Computed values

Compound, Space group, Case, Theory, Remark, Result, expt.
SnSi4C5, P3m1, (0001) plane strained biaxially by -0.75%, vdW-DF-C09, -, CBM effective mass 0.33 m_0, -
ScVW, Imma, -, PBE, doubtful, net spin moment 0.3 μ_B/atom, -
In3GaSbAs3, Pmm2, -, PBE+D3, -, cell volume per atom 29 Å³/atom, -
CeZn5, P6/mmm, -, MACE-MPA-0 (machine-learned potential), -, cell volume per atom 18 Å³/atom, volume = 18.21 Å³/atom (diffraction)
CuSeS, Pca21, -, MS2, -, electronic density of states near the Fermi level (within about 0.4 eV) 0.579 states/eV per atom, -
ScInAlN3, Cm, "ordering with Cm symmetry, 29% of pairs unlike", PBEsol, doubtful: it includes the strain energy of another functional's geometry, E_form -1.1 eV atom⁻¹, -
MoAl2, P4/mmm, (001) plane strained biaxially by +0.75%, LDA, -, electronic density of states near the Fermi level (within about 0.2 eV) 0.508 states/eV per atom; mean Fermi speed 4.085 10⁵ m/s, -
AlBNAs, P-6m2, -, PBE+D3(BJ), without LO-TO splitting, ω_max(Γ) 952 cm^-1, -
NbSn2, Fddd, -0.5% uniaxial strain along [010], PBE, -, electronic density of states near the Fermi level (within about 0.4 eV) 0.504 states/eV per atom, -
MgZnO2, P3m1, external pressure of 10 GPa, PBE, -, lattice parameter a 3.207 angstrom; unit-cell parameter c 10.26 angstrom; mass per unit volume 4.420 g cm⁻³; mean nearest-neighbour (NN) spacing 1.948 angstrom; minimum first-shell distance around O 1.937 angstrom; longest O–X distance (X = first-shell neighbor) 1.968 angstrom, -
TiW2NbSi4, Pmm2, -, PBE, -, electronic density of states near the Fermi level (within about 0.2 eV) 0.462 states/eV per atom, -
Sr2TiNbO6, P4/mmm, +1.6% uniaxial strain along [110], r2SCAN, -, lattice parameter a 4.002 angstrom; unit-cell parameter c 7.933 angstrom; mass per unit volume 5.386 g cm⁻³; mean nearest-neighbour (NN) spacing 2.139 angstrom; minimum first-shell distance around Sr 2.736 angstrom; longest Sr–X distance (X = first-shell neighbor) 2.901 angstrom, -
CdTiP2, R3m, -, LAK, doubtful: it includes the strain energy of another functional's geometry, E_form -0.4 eV atom⁻¹, -
ZnInGaTe4, C2, -, PET-OMat-S (machine-learned potential), without LO-TO splitting, ω_max(Γ) 198 cm^-1, -
Li4ZrTiSi2O10, P4mm, -, PBEsol, -, hole effective mass (harmonic mean over directions) 1.524 m_0, -
Li2ScVRh4, R-3m, -, MS2, doubtful: it includes the strain energy of another functional's geometry, E_form -0.4 eV atom⁻¹, -
SrRu2PbO6, P4/mmm, external pressure of 2 GPa, LDA, -, electronic density of states near the Fermi level (within about 0.2 eV) 0.936 states/eV per atom, -
AuCuSn2, P-3m1, under uniaxial strain of +0.75% in the [1-100] direction, PBE, -, strain energy per atom 0.046 meV per atom; uniaxial stress (tension positive) 0.248 GPa, -
full-Heusler MnCo2Ge, -, -, PBE, -, cell volume per atom 12 Å³/atom, -
Ge2As2Te5, P-3m1, "ordering with P-3m1 symmetry, 0% of pairs unlike", LDA, doubtful: it includes the strain energy of another functional's geometry, energy relative to the P-3m1 ordering with 29% unlike pairs 26.88 meV per atom, -
Zn6S2Se3Te, P3m1, +4.5% shear strain between [0001] and [1-100], HSE06@PBE, -, computed minimum vertical band gap 1.143 eV, -
BaMgTe2O7, Ama2, under uniaxial strain of +1.5% in the [100] direction, HSE06@PBE, -, computed minimum vertical band gap 3.766 eV, -
WMoN2, P3m1, (0001) plane strained biaxially by -1%, PET-OMat-S (machine-learned potential), -, strain energy per atom 4.916 meV per atom; average in-plane stress (tensile positive) -7.849 GPa, -
InB2N3, C2/m, -, HSEsol, -, computed bandgap energy 1.1 eV, -